First-principles data

We ran r²SCAN+rVV10 on Sn2S3Te [P3m1] and found that its N(E) within ~0.2 eV of EF is 0.212 states/eV per atom.
We ran HSEsol on MoRu₂Ni [P6̄m2, #187] (at p = 3 GPa) and found that its computed E_gap is 0.00 eV.
We ran DFT (PBEsol) on NaInZrSe₃ [P2₁/m, #11] (remark: without LO-TO splitting) and found that its highest Γ-point phonon frequency is 232 1/cm.
When RbFeS₂ [C2/c, #15] (at the lattice parameters of RbFeSe₂) is calculated with HSE06 hybrid DFT, the computed E_gap is 2.64 eV.
When Ag₂Br₃Cl [Pm, #6] is calculated with rVV10, the bulk modulus B is 25 GPa.
When CaGa₂Bi₂O₇ [R32, #155] is calculated with r2SCAN meta-GGA (remark: without LO-TO splitting), the highest Γ-point phonon frequency is 817 1/cm.
When RbGaF₄ [P4/mmm, #123] is calculated with PET-MAD-S 1.6 (machine-learned potential) (remark: without LO-TO splitting), the highest Γ-point phonon frequency is 567 1/cm.
We ran DFT (PBEsol) on SiGe [P3m1, #156] and found that its mean atomic volume is 21.2 Å³ per atom.
When VIr [Pm3̄m, #221] is calculated with r2SCAN meta-GGA, the mean atomic volume is 14.1 Å³ per atom. Experimentally, VIr (P4/mmm) has a volume of 14.00 Å³/atom (diffraction).
We ran r²SCAN+D3(BJ) on CdSn₃O₄ [Amm2, #38] ((001)-plane biaxial strain: +1%) and found that its mean atomic volume is 17.1 Å³ per atom.
We ran LAK on Hg₄Zn₂S₃Se₃ [P3m1, #156] (biaxially strained by -2.25% in the (0001) plane, cell otherwise fixed) (remark: doubtful: so small a gap may close between the k-points) and found that its computed E_gap is 0.09 eV.
We ran DFT-LDA on LaY₃Sb₂Se₂ [Pm, #6] and found that its N(E) within ~0.2 eV of EF is 0.432 states/eV per atom.
When HfNbC₂ [R3̄m, #166] ((112̄0)-plane biaxial strain: +1%) is calculated with rSCAN, the computed E_gap is 0.00 eV.
When CaAu₂AgZn₂ [P3̄m1, #164] ((0001)-plane biaxial strain: -1%) is calculated with HSE06 hybrid DFT (remark: without LO-TO splitting), the highest Γ-point phonon frequency is 185 1/cm.
We ran DFT-LDA on Cd3Mn3Se4Te2 [P3m1] (on the lattice of Mg3Mn3Se4Te2) and found that its N(E) within ~0.4 eV of EF is 0.463 states/eV per atom, its spin polarization around the Fermi energy is -69.88 % and its maximum spin magnetic moment on a single atom is 4.256 Bohr magnetons.
We ran r2SCAN meta-GGA on V₃W₅ [P4/mmm, #123] and found that its ρ(300 K) is 5.1 μΩ·cm.
When Mo₄W₅ [P3̄m1, #164] is calculated with HISS+SOC, the N(E) within ~0.2 eV of EF is 0.283 states/eV per atom.
When Zr₆WPt [I4/mmm, #139] is calculated with vdW-DF-cx, the N(E) within ~0.2 eV of EF is 1.100 states/eV per atom.
We ran HISS on Ra₂ZnSeO₆ [Fm3̄m, #225] and found that its mean atomic volume is 13.1 Å³ per atom.
We ran HSE06 hybrid DFT on ScAgS₂ [P4̄2₁m, #113] (at the lattice parameters of ScAgSe₂) and found that its computed direct band gap is 1.811 eV.
We ran DFT (PBEsol) on Y₂SiSe [R3̄m, #166] and found that its ρ(300 K) is 30.8 μΩ·cm.
We ran HSE06 hybrid DFT on MgTiIrGa [F4̄3m, #216] and found that its mean atomic volume is 14.8 Å³ per atom.
When CoSnPb [Ima2] is calculated with DFT (PBEsol), the polycrystalline transverse sound velocity is 2.050 km s⁻¹ and the Debye characteristic temperature from elastic data is 255.6 K.
When NiCo₂SiGe [P6̄m2, #187] is calculated with revTPSS, the formation energy is -0.32 eV atom⁻¹.
When HfSnGe₂O₈ [C2/m, #12] is calculated with r2SCAN meta-GGA, the hole eff. mass (directional harmonic avg.) is 1.542 m_0.
We ran DFT (PBEsol) on Bi₄O₇ [P1̄, #2] ((001)-plane biaxial strain: +2%) and found that its lowest optical-branch frequency at the BZ center (negative for an imaginary mode) is 39.62 1/cm.
We ran Stillinger-Weber (force field) on Cd3Hg3Se5Te [P3m1] (-1.5% biaxial strain in the (10-10) plane, other dimensions held) and found that its ΔE vs. the undeformed cell is 4.834 meV per atom and its half-trace of the in-plane stress tensor (compression negative) is -1.837 GPa.
We ran AM05 on CaSnSeO₆ [P312, #149] and found that its computed direct band gap is 2.680 eV.
When Sr₃PbO₄ [Amm2, #38] ((100)-plane biaxial strain: +4.5%) is calculated with r2SCAN meta-GGA, the computed E_gap is 2.44 eV.
We ran AM05 on Mg₃CdO₄ [Cmmm, #65] (remark: without LO-TO splitting) and found that its highest Γ-point phonon frequency is 565 1/cm.
When Ge₃C [P6̄m2, #187] is calculated with HSE06 hybrid DFT, the computed E_gap is 0.00 eV.
We ran HSE06 hybrid DFT on Zr₂InAl [P4/mmm, #123] ((100)-plane biaxial strain: +0.5%) and found that its computed E_gap is 0.00 eV.